Simulation summary

According to r²SCAN+rVV10, EuB2O3F2 (P321) has a formation energy of -3.16 eV/atom. According to DFT (r2SCAN), RbMgPt4 (Cmmm) has a net magnetic moment of 0.00 μB/atom. At the HSEsol level, RbTlCl2 (Fm-3m) shows a calculated band gap of 4.67 eV. At the DFT (PBE) level, Be2AlCrO5 (Cc) shows a bulk modulus of 190 GPa. At the r²SCAN+U level, KFeGeO4 (Cc) shows a volume of 16.1 Å³/atom. According to vdW-DF3-opt2, TlOBr (Pmmn) has a density of 7.15 g/cm³ and an energy above competing phases of -4 meV/atom. At the DFT (PBE) level, Mn2Ni2GeAs (P-4m2) shows a largest atomic moment of 3.28 μB, a magnetisation of 0.93 T, a size of the spin polarisation at Fermi level of 99 % and a lead of parallel spins over the best other order of 134 meV per magnetic atom. At the r²SCAN+U+rVV10 level, SrCrF4 (I4/mcm) (remark: the magnetic order is undecided) shows a largest atomic moment of 3.06 μB, a magnetisation of 0.54 T and a lead of parallel spins over the best other order of 0.0 meV per magnetic atom. According to r²SCAN+rVV10, LiMnH2F6 (P1) has a formation energy of -2.42 eV/atom. According to DFT (PBE), CsFe2O3Cl (R3m) has a density of 3.05 g/cm³, an energy above competing phases of 79 meV/atom and a cohesive energy of 4.46 eV/atom. According to DFT (r2SCAN), TlNpO3 (P4/mbm) has a formation energy of -2.55 eV/atom. At the DFT (r2SCAN) level, InNbO3 (R3m) shows a volume of 13.7 Å³/atom. At the hybrid DFT (HSE06) level, layered perovskite Sr2VO4 shows a net magnetic moment of 0.00 μB/atom. According to G₀W₀@r²SCAN (with r²SCAN's spin-orbit coupling added), CsF2 (I4/mmm) has a calculated least direct gap by G0W0 with spin-orbit coupling of 4.28 eV and a calculated excess of the least direct gap over the band gap by G0W0 with spin-orbit coupling of 0.00 eV. At the DFT (r2SCAN) level, SrCuIO6 (R3) shows a volume of 14.7 Å³/atom. At the r²SCAN+rVV10 level, RbVBr3 (C2221) shows a net magnetic moment of 0.00 μB/atom. According to DFT (r2SCAN), Ta3WC2 (P3m1) has a formation energy of -0.53 eV/atom. At the DFT (r2SCAN) level, SrRh2Sb2 (P4/nmm) (remark: the magnetic order is undecided) shows a largest atomic moment of 0.31 μB, a magnetisation of 0.00 T, a size of the spin polarisation at Fermi level of 0.0 % and a lead of parallel spins over the best other order of -1 meV per magnetic atom. At the r²SCAN+rVV10 level, Ti6Os2Zn (Fmmm) shows a density of 8.82 g/cm³, a cohesive energy of 5.78 eV/atom and a states at Fermi level of 0.668 per eV per atom. At the r²SCAN+rVV10 level, CsLiSnSe2 (Pnma) shows a formation energy of -1.05 eV/atom. At the DFT (r2SCAN) level, NaScF4 (P3) shows a shear modulus of 48.1 GPa and a Young's modulus of 123 GPa. At the DFT (r2SCAN) level, ScPt2Si2 (P4/nmm) shows a volume of 16.1 Å³/atom. According to DFT (r2SCAN), Cs5CoCl5F3 (P4mm) has a net magnetic moment of 0.00 μB/atom. According to DFT (r2SCAN), ZnBe2Pd2S5 (I-4m2) has a volume of 17.2 Å³/atom. At the DFT (r2SCAN) level, MgTiCu2 (P4/mmm) shows a density of 5.57 g/cm³, an energy above competing phases of 48 meV/atom, a cohesive energy of 3.62 eV/atom and a states at Fermi level of 0.53 per eV per atom. Measurements on BiS0.6Se0.4I (alloy, Pnma) find a formation enthalpy of -111.6 kJ/mol (298 K, EMF of concentration cells). According to r²SCAN+D4, Bi5Se2S3I5 (Cm) has a formation energy of -0.47 eV/atom. At the HSEsol level, Na2LiGaP2 (P-4m2) shows a net magnetic moment of 0.00 μB/atom. According to DFT (PBE), Sc3MnSi3 (C2/m) has a formation energy of -0.74 eV/atom. At the r²SCAN+U+rVV10 level, GaMoO3 (R32) shows a calculated least direct gap of 2.68 eV. At the r²SCAN+U level, Co5O8 (C2) shows a density of 5.45 g/cm³ and an energy above competing phases of 98 meV/atom. According to DFT (r2SCAN), Ca2MgSb2 (P4/mbm) (no spin) has a volume of 29.0 Å³/atom. At the hybrid DFT (HSE06) level, TlGa4P5 (I-4) shows a calculated band gap of 2.10 eV.